Calculated properties

Within PET-OMat-S (machine-learned potential), B19 TiAu (+1.5% (001) biaxial strain, out-of-plane dimension fixed) (remark: without LO-TO splitting) is found to have a maximum zone-center phonon frequency (no LO-TO splitting) of 180 cm⁻¹.

La2Co4ZnGe3 (P-4m2) was studied in PBEsol (remark: without LO-TO splitting), where its maximum zone-center phonon frequency (no LO-TO splitting) equals 261 cm⁻¹.

Ag2HgGeTe4 (I-4) (-0.75% (001) biaxial strain) was studied in r2SCAN (remark: without LO-TO splitting), where its maximum zone-center phonon frequency (no LO-TO splitting) equals 210 cm⁻¹.

Within PBEsol, Cu2ZnGeSeSTe2 (Cm) (constrained to the Cu2ZnSiSeSTe2 lattice) (remark: without LO-TO splitting) is found to have a maximum zone-center phonon frequency (no LO-TO splitting) of 317 cm⁻¹.

Within MACE-MPA-0 (machine-learned potential), InVSe2 (P-6m2) (+2.25% [0001]/[1-100] shear strain) (remark: without LO-TO splitting) is found to have a maximum zone-center phonon frequency (no LO-TO splitting) of 284 cm⁻¹.

Within PET-MAD-S 1.6+D3(BJ) (machine-learned potential), β-HgS (F-43m) (+1% uniaxial strain along [001]) (remark: without LO-TO splitting) is found to have a maximum zone-center phonon frequency (no LO-TO splitting) of 161 cm⁻¹. As measured, HgS (F-43m) has a highest zone-centre phonon of 177 cm⁻¹ (film, optical spectra).

2H-tin disulfide (P-3m1) (+1.6% (10-10) biaxial strain, out-of-plane dimension fixed) was studied in r2SCAN+D3(BJ) (remark: without LO-TO splitting), where its maximum zone-center phonon frequency (no LO-TO splitting) equals 340 cm⁻¹. Measurements on unstrained SnS2 (P-3m1) find a highest zone-centre phonon of 339 cm⁻¹ (single crystal, room-temperature far-infrared reflectivity).

K2NaBi (P6_3/mmc) (-1% (0001) biaxial strain) was studied in r2SCAN (remark: without LO-TO splitting), where its maximum zone-center phonon frequency (no LO-TO splitting) equals 154 cm⁻¹.

Within r2SCAN, CaPdGa6 (P4/mmm) (remark: without LO-TO splitting) is found to have a maximum zone-center phonon frequency (no LO-TO splitting) of 254 cm⁻¹.

4H-silicon carbide (P6_3mc) was studied in non-SCC DFTB (tight binding) (remark: without LO-TO splitting), where its maximum zone-center phonon frequency (no LO-TO splitting) equals 800 cm⁻¹. Experiment gives SiC (3-layer polytype, F-43m) a highest zone-centre phonon of 795 cm⁻¹ (Raman).

barium sulfate (I4_1/amd) was studied in r2SCAN (remark: without LO-TO splitting), where its maximum zone-center phonon frequency (no LO-TO splitting) equals 1086 cm⁻¹. Experimentally, BaSO4 (Pnma) has a highest zone-centre phonon of 1167 cm⁻¹ (Raman).

Within SevenNet-l3i5 (machine-learned potential), Li3LaBi2 (P-3m1) (remark: without LO-TO splitting) is found to have a maximum zone-center phonon frequency (no LO-TO splitting) of 346 cm⁻¹.

MoNiRu (P-6m2) was studied in PBEsol (remark: without LO-TO splitting), where its maximum zone-center phonon frequency (no LO-TO splitting) equals 277 cm⁻¹.

Within PBEsol, SrLa3Zn2 (P4/mmm) (remark: without LO-TO splitting) is found to have a maximum zone-center phonon frequency (no LO-TO splitting) of 123 cm⁻¹.

Ba2LaSbO6 (Fm-3m) was studied in r2SCAN (remark: without LO-TO splitting), where its maximum zone-center phonon frequency (no LO-TO splitting) equals 750 cm⁻¹.

PdPt5Ag2 (Immm) (uniaxial strain ∥ [001]: +1.6%) was studied in HSE06 (remark: without LO-TO splitting), where its maximum zone-center phonon frequency (no LO-TO splitting) equals 216 cm⁻¹.